orthorhombic SnPt8Gd (Amm2) was studied in r²SCAN, where its ΔE_f equals -0.5 eV/atom.

cubic Mn3NaGe4O12 (Im-3) was studied in r²SCAN, where its ΔE_f equals -1.8 eV/atom.

demicheleite-(I) (bismuth sulfoiodide) was studied in r2SCAN+D4, where its mean atomic volume equals 31 Å^3/atom. Experimentally, it has a volume of 29.62 Å³/atom (diffraction).

Within an independent-particle absorption spectrum (r2SCAN+D4, shifted to HSE06's gap), tungstenite (tungsten disulfide) (P63/mmc) (gap: HSE06, wavelength: 589, thickness: 500) is found to have a theoretical optical absorption edge minus bandgap of 0.64 eV, a spread in the absorption edge across light polarizations of 0.81 eV, an absorption coefficient at 589 nm of 0.00 per μm, a theoretical maximum solar cell efficiency for a film 500 nm thick of 11.6 %, a refractive index at 589 nm of 3.85 and a Δn(589 nm) of 1.280. In experiments on it, the refractive index is 2.44 (layered, uniaxial, at 1550 nm, along c, spectroscopic ellipsometry) and the size of the birefringence is 1.31 (roughly, optically negative, for light of 1,550 nm, by spectroscopic ellipsometry, on exfoliated multilayer flakes).